Simulation summary

r²SCAN run on intermetallic TmMgAg2Al2 in C2221 finished: mass per unit volume = 6.79 g/cm^3, formation energy ΔEcp relative to the most competing phases = 91 meV/atom, electronic density of states at the Fermi level N(EF) = 0.38 per eV per atom
r²SCAN run on intermetallic BaAu4Al4 in I4/m finished: calculated E_gap = 0.0 eV
HSE06 run on potassium sodium oxide (K5Na3O4) in I-42m finished: formation enthalpy = -1.0 eV/atom
r²SCAN+rVV10 run on Cs2ZrCl6 in Fm-3m finished: mass per unit volume = 3.45 g/cm^3, formation energy ΔEcp relative to the most competing phases = -161 meV/atom, atomisation energy per atom = 4.11 eV/atom [experiment: density = 3.33 g/cm³ (cubic)]
an optimally tuned hybrid (PBE-based) run on Na2O in Fm-3m finished: min. direct gap minus Eg (optimally tuned hybrid DFT) = 0.00 eV, tuned short-range exact-exchange mixing parameter = 30.7 %, second central moment of the Wannier function used in the tuning procedure = 1.06 Å²
r²SCAN+U run on cesium nickel cobalt oxide (Cs2NiCoO4) in Cmc21 finished: formation enthalpy = -1.3 eV/atom
r²SCAN run on lanthanum yttrium germanide (La2YGe6) in Amm2 finished: mass per unit volume = 6.37 g/cm^3, formation energy ΔEcp relative to the most competing phases = 75 meV/atom, atomisation energy per atom = 4.58 eV/atom, electronic density of states at the Fermi level N(EF) = 0.38 per eV per atom
r²SCAN run on magnesium nickel manganese oxide (Mg5Ni3Mn2O9) in P4/mmm finished: formation enthalpy = -2.1 eV/atom
r²SCAN run on Na2GeRuO6 in P1 finished: net spin moment = 0.0 Bohr magnetons per atom
PBE0 run on matlockite-type barium fluoroiodide finished: net spin moment = 0.0 Bohr magnetons per atom
r²SCAN run on potassium sodium vanadium oxide (K2NaVO4) in Ccc2 finished: mass per unit volume = 2.78 g/cm^3, atomisation energy per atom = 4.68 eV/atom
r²SCAN+rVV10 run on rubidium europium copper chloride (Rb2EuCuCl6) in I4/mmm (remark: the magnetic order is undecided) finished: net spin moment = 0.6 Bohr magnetons per atom
r²SCAN+rVV10 run on KAl(CO3)2 in R-3m finished: mass per unit volume = 2.83 g/cm^3, atomisation energy per atom = 5.82 eV/atom
r²SCAN run on LiSbSiO5 in Cc finished: formation enthalpy = -2.3 eV/atom
r²SCAN run on copper chromium tin selenide (Cu2CrSnSe4) in Pm finished: formation enthalpy = -0.4 eV/atom
r²SCAN run on potassium perruthenate in I41/a finished: calculated E_gap = 0.2 eV
r²SCAN run on sodium silver fluoride (NaAg2F6) in P1 finished: volume = 15 Å3/atom
r²SCAN run on intermetallic Mg3Au in P63/mmc finished: formation energy ΔEcp relative to the most competing phases = 16 meV/atom, atomisation energy per atom = 2.56 eV/atom
r²SCAN run on B20 AlPd finished: net spin moment = 0.0 Bohr magnetons per atom
r²SCAN run on manganese telluride in P-3m1 finished: calculated E_gap = 1.4 eV [experiment: MnTe (NiAs type, P63/mmc): band gap = 1.3 eV]
r²SCAN+rVV10 run on potassium bismuth platinum oxide (KBiPt2O6) in C2/m finished: volume = 17 Å3/atom
r²SCAN+U run on chromium fluoride (Cr3F7) in C2/m finished: formation enthalpy = -2.8 eV/atom
r²SCAN+D4 run on Li4SbS2Br3 in P21/m finished: volume = 21 Å3/atom
r²SCAN+rVV10 run on NaMnGe2O6 in C2/c finished: site magnetic moment (max.) = 3.28 Bohr magnetons, saturation magnetic polarisation Js = 0.41 T, E(lowest non-FM order) − E(FM) = 2 meV per magnetic atom [experiment: ordered moment = 1.92 μB (for Mn, 3 K, neutron powder diffraction)]
r²SCAN run on potassium gold selenide (KAuSe2) in P4/mbm finished: mass per unit volume = 5.86 g/cm^3, formation energy ΔEcp relative to the most competing phases = -51 meV/atom, atomisation energy per atom = 3.04 eV/atom
r²SCAN+rVV10 run on thallium platinum sulfide (Tl2Pt3S4) in P2/m finished: mass per unit volume = 9.75 g/cm^3, atomisation energy per atom = 4.40 eV/atom
r²SCAN+rVV10 run on MnP9F2 in P-3m1 finished: modulus of rigidity (G) = 28 GPa, Young's modulus = 67 GPa
PBE+U linear response, Monte Carlo run on chalcopyrite FeAgSe2 in I-42d, transition: Néel finished: antiferromagnetic ordering temperature T_N from linear-response exchange parameters = 652 K
PBE run on strontium telluride in P63/mmc finished: mass per unit volume = 4.68 g/cm^3, atomisation energy per atom = 3.74 eV/atom [experiment: SrTe (Fm-3m): cohesive energy = 660 kJ/mol (heats of formation); SrTe (rock-salt, Fm-3m): density = 4.83 g/cm³]
r²SCAN run on calcium lanthanum silicide (CaLaSi4) in I-4m2 finished: formation enthalpy = -0.6 eV/atom
HSE06 run on iridium vanadium oxide (IrVO4) in P21 finished: calculated min. direct gap = 0.66 eV
HSEsol run on rubidium thorium iodide (Rb2ThI6) in Fm-3m finished: calculated min. direct gap = 3.81 eV, mass per unit volume = 4.59 g/cm^3, formation energy ΔEcp relative to the most competing phases = 27 meV/atom